Simulation summary

HISS gives wurtzite aluminum arsenide (P63mc, hexagonal) a V/N of 22.7 Å³ per atom. In experiments on AlAs (F-43m), the volume is 22.67 Å³/atom (diffraction). HSE06 gives Pt_Au (site 4 of 4) in Al8Au4CaSi (P4mm, tetragonal) (1/8 substitution) an average DOS within approximately ±0.4 eV of the Fermi level of 0.246 states/eV per atom. GAM predicts that the (11-20) surface plane of Zn2MgSrGe2 (P-3m1, trigonal) (d_slab = 8.6 Å) (remark: doubtful: it includes the strain energy of another functional's geometry) has a surface energy σ of 0.44 J m⁻². r2SCAN predicts that the (100) surface plane of beta-silver gallium oxide (d_slab = 5.5 Å) has a theoretical band gap of 0.97 eV. When bulk AgGaO2 (β, cristobalite structure, Pna21) is measured, the band gap is 2.18 eV. r2SCAN+D3(BJ) predicts that SnSSe (Pmc21) (remark: doubtful: two programs disagree under rev-vdW-DF2) has a lattice constant c of 12.22 Å. r2SCANh predicts that N_O (2-fold site) in nickel metavanadate (Amm2, orthorhombic) (dopant: N, 16.7%) (remark: doubtful) has a theoretical widest gap in the density of states around EF of 1.062 eV and a theoretical energy of the lowest unoccupied state relative to the highest occupied state of 1.062 eV. r2SCAN+rVV10 gives Mg2C3 (C2/m) (remark: doubtful: it includes the strain energy of another functional's geometry) a heat of formation of 0.05 eV per atom. Experimentally, Mg2C3 (Pnnm) has a formation enthalpy of 79.5 kJ/mol (298 K). r2SCAN+D3(BJ) predicts that ordered BiI2.5Br0.5 (P1, triclinic) has a V/N of 42.4 Å³ per atom. HSEsol gives the (100) surface plane of AlGa2Sb3 (Cmc21, orthorhombic) (d_slab = 6.5 Å) an electron affinity of 4.27 eV. HSE06 predicts that the (311) surface plane of RhSr2 (Fm-3m, cubic) (d_slab = 10.9 Å) (remark: doubtful: it includes the strain energy of another functional's geometry) has a surface energy σ of 0.49 J m⁻². PBEsol gives Zr_i⁰ in ZrHf2N (Pnna, orthorhombic) (cell size N_atoms = 32) an average DOS within approximately ±0.4 eV of the Fermi level of 0.640 states/eV per atom. r2SCAN+SOC gives Y3MgO (R-3m, rhombohedral) an average DOS within approximately ±0.4 eV of the Fermi level of 0.611 states/eV per atom.